Computed values

CsSr2AsCl2 (P-6m2) was studied in DFT-PBEsol, where its B0 equals 26 GPa. Within DFT-PBE, a nanosheet of SnGeBi4Te8 (uniaxial ε = -1% along the shortest lattice translation) is found to have an E_vac − E_CBM of 3.48 eV. ordered CdSe0.4Te0.6 (I-4m2) (under 1 GPa) was studied in bond-order (force field), where its cell volume per atom equals 30.6 Å3/atom. terbium ruthenium cobalt germanide (Tb4Ru6CoGe6) (Im-3m) was studied in DFT-PBE, where its cell volume per atom equals 17.2 Å3/atom. Measurements on GaSe (P63/mmc) find a volume of 24.24 Å³/atom (diffraction). Within PBE+D4, gallium monoselenide (GaSe) (Fm-3m) is found to have a cell volume per atom of 20.1 Å3/atom. Nb2O3Se (P3m1) was studied in PBE+D3(BJ), where its density of states N(E) averaged over approximately EF ± 0.2 eV equals 1.008 states/eV per atom. lead hafnium zirconium oxide (Pb2HfZrO6) (R3m) was studied in DFT-PBEsol, where its static εr equals 50.1. Within PET-OMat-S (machine-learned potential), Cr3SiO8 (Pmmm) (uniaxial strain ε = +1.6% along [001]) is found to have an E_strained − E_unstrained of 2.944 meV atom⁻¹ and a σ (uniaxial, tension positive) of 6.183 GPa. As measured, unstrained K2CO3 (P21/c) has a volume of 15.71 Å³/atom (diffraction). beta-salt of tartar (uniaxial strain ε = +1% along [010]) was studied in SevenNet-0 (machine-learned potential), where its cell volume per atom equals 16.5 Å3/atom. Within WC, WC-type vanadium(IV) carbide (+1% (0001) biaxial strain) is found to have a density of states N(E) averaged over approximately EF ± 0.2 eV of 0.710 states/eV per atom, an average Fermi velocity of 2.747 10⁵ m/s, a spin polarization near the Fermi level of -8.68 %, a highest spin moment of any atom of 0.629 μ_B, an E_strained − E_unstrained of 2.982 meV atom⁻¹ and an average in-plane stress (tensile positive) of 5.172 GPa. Within DFT-PBEsol, HfTaNbSi3 (I4mm) is found to have a cell volume per atom of 17.2 Å3/atom. vanadium manganese oxide (VMn3O8) (R-3m) was studied in DFT (LDA) (remark: doubtful: the average over energy may be far from the value at the Fermi level itself, and can even change the other way), where its spin polarization near the Fermi level equals 4.47 %. Within CHGNet 0.3.0 (machine-learned potential), lanthanum lutetium aluminum oxide (LaLuAl2O6) (R3) is found to have a cell volume per atom of 10.8 Å3/atom. indium gallium aluminum oxide (In2GaAlO6) (R3) (+3% biaxial strain parallel to (11-20), zero out-of-plane strain) was studied in SevenNet-l3i5 (machine-learned potential), where its E_strained − E_unstrained equals 23.73 meV atom⁻¹ and its average in-plane stress (tensile positive) equals 10.54 GPa. calcium platinum oxide (CaPt3O6) (Cmmm) was studied in MACE-MPA-0 (machine-learned potential) (remark: without LO-TO splitting), where its top zone-centre optical mode equals 578 cm⁻¹. Within MS2, cubic PbTiO3 (Pm-3m) (started as Pm-3m) is found to have a calculated direct gap Eg,dir of 1.874 eV. Within DFT-r2SCAN, zircon-type lutetium vanadate (+4.5% uniaxial deformation along [001], cell otherwise fixed) is found to have an effective mass of electrons of 1.22 mₑ. Within WC, the Ru-Co-Cu compound Ru2CoCu (Pmm2) is found to have a density of states N(E) averaged over approximately EF ± 0.2 eV of 1.197 states/eV per atom, an average Fermi velocity of 2.512 10⁵ m/s, a spin polarization near the Fermi level of -22.17 % and a highest spin moment of any atom of 1.289 μ_B. Within rev-vdW-DF2, hafnium zirconium niobium nitride (Hf2Zr2NbN5) (R3m) is found to have a density of states N(E) averaged over approximately EF ± 0.2 eV of 0.320 states/eV per atom. Within DFT-r2SCAN, manganic chloride (MnCl3) (R-3) is found to have a net magnetic moment μ of 1.00 μ_B/atom. ordered Zr0.2Ti0.8N (C2/m) was studied in GFN1-xTB (tight binding), where its cell volume per atom equals 9.3 Å3/atom. hafnium zirconium titanium oxide (HfZrTi2O8) (Pm) ([100]–[010] shear strain: +3%) was studied in DFT-PBE, where its avg. NN distance rNN equals 1.897 angstrom, its shortest O–neighbor distance in the first coordination shell equals 1.799 angstrom and its distance from O to its farthest first-shell neighbor equals 2.189 angstrom. lanthanum bismuth aluminum oxide (LaBiAl2O6) (Fm-3m) was studied in RPBE, where its cell volume per atom equals 11.3 Å3/atom. Within DFT-PBEsol, the Au-In-Bi compound Au4InBi (R3) (uniaxial strain ε = -3% along [0001]) is found to have a lattice constant a of 5.634 angstrom, a unit-cell parameter c of 13.16 angstrom, a calculated density of 15.31 g/cm3, an avg. NN distance rNN of 2.838 angstrom, a shortest In–neighbor distance in the first coordination shell of 3.021 angstrom and a distance from In to its farthest first-shell neighbor of 3.604 angstrom. Within PET-OMat-S+D3(BJ) (machine-learned potential), hafnium zirconium titanium selenide (HfZrTi2Se8) (C222) (-2.25% (010) biaxial strain) is found to have a cell volume per atom of 22.6 Å3/atom. tantalum vanadium carbide (TaVC2) (P4/mmm) was studied in PET-OMAD-S (machine-learned potential) (remark: without LO-TO splitting), where its top zone-centre optical mode equals 694 cm⁻¹. Nb3MoS5Se3 (Cm) was studied in DFT-PBE (remark: doubtful: it includes the strain energy of another functional's geometry), where its enthalpy of formation equals -0.95 eV/atom. Within DFT-PBEsol, GaB3N2P2 (P3m1) is found to have an enthalpy of formation of -0.35 eV/atom. Tl2MnNb6O18 (P-3m1) was studied in DFT-r2SCAN, where its calculated band gap on the k-point mesh, which may exceed the true gap (0 if below 0.1 eV) equals 2.60 eV. Within DFT (LDA), PbSi5C6 (P3m1) (-3.6% biaxial strain parallel to (0001), zero out-of-plane strain) is found to have an E_strained − E_unstrained of 53.34 meV atom⁻¹ and an average in-plane stress (tensile positive) of -22.89 GPa. tantalum molybdenum nitride (TaMoN2) (P3m1) was studied in PET-OMAD-S (machine-learned potential), where its enthalpy of formation equals -0.92 eV/atom. Ca3SiSe (P3m1) was studied in DFT-r2SCAN, where its lattice constant a equals 4.701 angstrom, its unit-cell parameter c equals 7.516 angstrom, its calculated density equals 2.623 g/cm3 and its avg. NN distance rNN equals 2.966 angstrom.